Computed values

## CsLiSO (space group P3m1)
SevenNet-0 (machine-learned potential) results
volume per atom: 27 A^3/atom

## trigonal Zn$_2$SSe (space group P3m1, trigonal), +2% isotropic strain within the (11$\bar{2}$0) plane
Stillinger-Weber (force field) results
volume per atom: 22 A^3/atom

## Zn3As2 (space group Ia-3), -2% biaxial strain in the (001) plane
PBE results
volume per atom: 21 A^3/atom
observed: unstrained Zn3As2 (Pn-3m): volume 19.61 Å³/atom (diffraction)

## Cd3SeTe2 (space group C2/m)
PET-MAD-S 1.6 (machine-learned potential) results
volume per atom: 26 A^3/atom

## tetragonal Pb$_2$SnTiO$_6$ (space group P4mm, tetragonal), +1% isotropic strain within the (001) plane
MACE-MPA-0 (machine-learned potential) results
volume per atom: 14 A^3/atom

## ZrW2TiSi4 (space group Pmm2), at 4 GPa
PET-OMat-S (machine-learned potential) results
volume per atom: 15 A^3/atom

## Ru5NiGe3Si3 (space group Imm2)
PBEsol results
volume per atom: 13 A^3/atom

## Ca3Ru2S7 (space group C2/m), at 1 GPa
PET-MAD-S 1.6 (machine-learned potential) results
volume per atom: 20 A^3/atom

## trigonal Pt$_3$TeSe$_5$ (space group P31m, trigonal)
rev-vdW-DF2 results
volume per atom: 21 A^3/atom

## C54-titanium disilicide, +1.2% isotropic strain within the (001) plane
PET-OMAD-S (machine-learned potential) results
volume per atom: 14 A^3/atom
observed: unstrained TiSi2 (Fddd): volume 14.14 Å³/atom (diffraction)

## NaCrF3 (space group Cmcm)
PBE results
volume per atom: 13 A^3/atom

## β-Zr (space group Im-3m)
rSCAN results
volume per atom: 23 A^3/atom
observed: volume 23.72 Å³/atom (diffraction)

## hexagonal La$_3$AgSiS$_7$ (space group P6$_3$, hexagonal), -2.25% uniaxial deformation along [0001]
PBEsol results
volume per atom: 22 A^3/atom
observed: unstrained La3AgSiS7 (P63): volume 22.67 Å³/atom (293 K, diffraction)

## rock salt thallium chloride (space group Fm$\bar{3}$m, cubic)
PBEsol results
volume per atom: 32 A^3/atom
observed: TlCl (Pm-3m): volume 29.68 Å³/atom (diffraction)

## rhombohedral Cr$_3$VSi$_4$ (space group R3, rhombohedral)
MACE-MPA-0 (machine-learned potential) results
volume per atom: 13 A^3/atom

## hexagonal LiZnB$_2$ (space group P$\bar{6}$m2, hexagonal), at 2 GPa
SevenNet-l3i5 (machine-learned potential) results
volume per atom: 10 A^3/atom

## Na2WO4 (space group Cmcm)
PBE results
volume per atom: 16 A^3/atom
observed: Na2WO4 (Fd-3m): volume 13.59 Å³/atom (298 K, diffraction)

## tetragonal InGaTe$_2$ (space group P4/mmm, tetragonal)
r²SCAN+D3(BJ) results
volume per atom: 27 A^3/atom

## purple plague (AuAl2) (space group Fm-3m)
PBE results
volume per atom: 19 A^3/atom
observed: volume 18.00 Å³/atom (diffraction)

## hcp Cu (space group P63/mmc), -2.4% biaxial strain in the (11-20) plane
ADP (force field) results
volume per atom: 12 A^3/atom
observed: unstrained Cu (Fm-3m): volume 11.60 Å³/atom (diffraction)

## monoclinic Mg$_3$ZnS$_3$Se (space group Pm, monoclinic)
r2SCAN results
volume per atom: 23 A^3/atom

## HfZrN2 (space group P4/mmm), +2% uniaxial strain along [100]
rev-vdW-DF2 results
volume per atom: 12 A^3/atom

## cubic Sr$_2$TiNbO$_6$ (space group Fm$\bar{3}$m, cubic)
PBEsol results
volume per atom: 12 A^3/atom

## B20 CoSi (space group P213)
SCAN results
volume per atom: 10 A^3/atom